Calculated properties

crystal & symmetry & functional & remark & result & lab value \\
\hline
ordered Hf$_{0.25}$Ti$_{0.75}$O$_{2}$ & P-4m2 & GGA-PBE & - & relative permittivity ε$_{r}$ (electronic contribution, averaged over directions) 7.305 & - \\
Ga3BP4 & P-43m & GGA-PBEsol & doubtful & relative permittivity ε$_{r}$ (electronic contribution, averaged over directions) 11.16; mean long-wavelength refractive index 3.341 & - \\
La2Br5Cl & Pm & GGA-PBEsol & - & relative permittivity ε$_{r}$ (electronic contribution, averaged over directions) 4.533; mean long-wavelength refractive index 2.129 & - \\
ordered Mg$_{0.25}$Zn$_{0.75}$O & Amm2 & GGA-PBEsol & doubtful & relative permittivity ε$_{r}$ (electronic contribution, averaged over directions) 4.578; mean long-wavelength refractive index 2.139 & - \\
Li4Zn3CdP4 & P-43m & GGA-PBE & doubtful & relative permittivity ε$_{r}$ (electronic contribution, averaged over directions) 10.29; mean long-wavelength refractive index 3.207 & - \\
rhombohedral S$_{2}$W & - & PBE+D3(BJ) & - & relative permittivity ε$_{r}$ (electronic contribution, averaged over directions) 11.78; mean long-wavelength refractive index 3.433 & electronic permittivity = 19 (3R, in the basal plane, 298 K, derived from reflectance at 0.83 um); S2W (layered, uniaxial, P63/mmc): refractive index = 2.44 (at 1550 nm, along c, spectroscopic ellipsometry) \\
Al$_{6}$AsP$_{3}$Sb$_{2}$ & C2 & GGA-PBEsol & doubtful & relative permittivity ε$_{r}$ (electronic contribution, averaged over directions) 9.992; mean long-wavelength refractive index 3.161 & - \\
elpasolite AlF$_{6}$K$_{2}$Li & - & GGA-PBE & - & relative permittivity ε$_{r}$ (electronic contribution, averaged over directions) 2.054; mean long-wavelength refractive index 1.433; birefringence n$_{∥}$ − n$_{⊥}$ relative to the optic axis 0.000 & AlF6K2Li (phase not stated): refractive index = 1.391 (at 589 nm, middle principal value) \\
BCsNa$_{2}$O$_{3}$ & Pmmn & GGA-PBE & - & relative permittivity ε$_{r}$ (electronic contribution, averaged over directions) 2.844; mean long-wavelength refractive index 1.687 & - \\
wurtzite CdS & P63mc & GGA-PBE & doubtful & relative permittivity ε$_{r}$ (electronic contribution, averaged over directions) 6.122; mean long-wavelength refractive index 2.474 & electronic permittivity = 5.26, refractive index = 2.6 (single crystal, at luminescence light) \\
sodium lithium carbide NaLi$_{2}$C$_{3}$ & Imm2 & GGA-PBEsol & - & relative permittivity ε$_{r}$ (electronic contribution, averaged over directions) 2.962; mean long-wavelength refractive index 1.721 & - \\
tin oxide SnO$_{2}$ & P3$_{2}$21 & GGA-PBEsol & - & relative permittivity ε$_{r}$ (electronic contribution, averaged over directions) 3.966; mean long-wavelength refractive index 1.992 & SnO2 (P42/mnm): refractive index = 2.09 (at 589 nm); SnO2 (rutile, P42/mnm): electronic permittivity = 3.9 \\